Calculated properties

When VRh2Cu in No. 40 is calculated with HSE06 hybrid DFT, the volume per atom is 12.9 A^3/atom. When InSbSe3 in Cmc21 is calculated with rVV10, the volume per atom is 27.9 A^3/atom. When LaPdSi in I41md (+0.75% uniaxial strain along [110]) is calculated with DFT (PBEsol), the volume per atom is 21.7 A^3/atom. When MgHgSn2P4 in No. 82 (-0.8% uniaxial deformation along [001]) is calculated with DFT (PBEsol), the volume per atom is 24.8 A^3/atom. We ran DFT (PBEsol) on MgMn2HgTe4 in No. 6 (remark: not the ground state) and found that its volume per atom is 32.0 A^3/atom. When InGa3As4 in Pmm2 (+0.5% biaxial strain in the (010) plane) is calculated with r2SCAN meta-GGA, the volume per atom is 24.3 A^3/atom. When Sr4Al6O12Te sodalite is calculated with DFT (PBEsol), the volume per atom is 17.9 A^3/atom. We ran vdW-DF3-opt2 on LiSb3O4Cl2 in No. 38 ((100) plane strained biaxially by +2%) and found that its volume per atom is 17.1 A^3/atom. We ran r2SCAN meta-GGA on zinc-blende CdS in F-43m and found that its volume per atom is 25.5 A^3/atom. As measured, it has a volume of 24.81 Å³/atom (diffraction). We ran DFT (PBEsol) on CaZrTeO6 in No. 149 and found that its volume per atom is 13.6 A^3/atom. We ran DFT (PBEsol) on InAl3P2SbAs in No. 8 and found that its volume per atom is 24.2 A^3/atom. When B4N3P in No. 156 is calculated with DFT-LDA, the volume per atom is 7.0 A^3/atom. We ran PET-OMat-S (machine-learned potential) on Sn3Ge5 in No. 38 and found that its volume per atom is 28.6 A^3/atom. We ran DFT (PBEsol) on wurtzite gallium(III) arsenide ((11-20) plane strained biaxially by -1%) and found that its volume per atom is 22.3 A^3/atom. Measurements on unstrained GaAs (F-43m) find a volume of 22.59 Å³/atom (diffraction). We ran SCAN on B2NP in No. 156 (at p = 8 GPa) and found that its volume per atom is 8.5 A^3/atom. When TaCu2 in No. 139 is calculated with DFT (PBEsol), the volume per atom is 13.5 A^3/atom. We ran HSE06 hybrid DFT on Sn3As2Se6 in No. 147 and found that its volume per atom is 28.7 A^3/atom. We ran TM on NaBC in P63/mmc (-3% biaxial strain in the (0001) plane) and found that its volume per atom is 8.8 A^3/atom. When Cd6STe5 in No. 21 is calculated with Stillinger-Weber (force field), the volume per atom is 32.3 A^3/atom. When Ge3P2As in No. 12 is calculated with DFT (PBEsol), the volume per atom is 20.3 A^3/atom. We ran SOGGA on Ba2Cu2HfSe4S in No. 8 and found that its volume per atom is 23.1 A^3/atom. We ran r2SCAN meta-GGA on TaIr5 in No. 65 ((001) plane strained biaxially by +1.5%) and found that its volume per atom is 14.9 A^3/atom. When Sr2OsGa in No. 160 is calculated with DFT (PBEsol), the volume per atom is 32.0 A^3/atom. When Li2KInCl6 in R-3 is calculated with DFT (PBEsol), the volume per atom is 26.0 A^3/atom. We ran SCAN+rVV10 on H2HgNCl in No. 51 (+0.5% uniaxial deformation along [010]) and found that its volume per atom is 14.9 A^3/atom. We ran r2SCAN meta-GGA on Al3AsSb2 in No. 119 and found that its volume per atom is 27.2 A^3/atom. We ran DFT (PBEsol) on Ca2AuB in R3m and found that its volume per atom is 24.6 A^3/atom. When Zn4SeS3Br4 in No. 1 is calculated with r2SCAN meta-GGA, the volume per atom is 25.3 A^3/atom. We ran OFR2 on YPt2Ge2 in I4/mmm and found that its volume per atom is 18.2 A^3/atom. We ran optB88-vdW on CaLiScIn in No. 216 and found that its volume per atom is 24.5 A^3/atom. When Ga3NPSb in No. 156 (at p = 2 GPa) is calculated with DFT (PBEsol), the volume per atom is 19.0 A^3/atom. When CsVOCl4 in No. 5 is calculated with mBEEF, the volume per atom is 29.2 A^3/atom.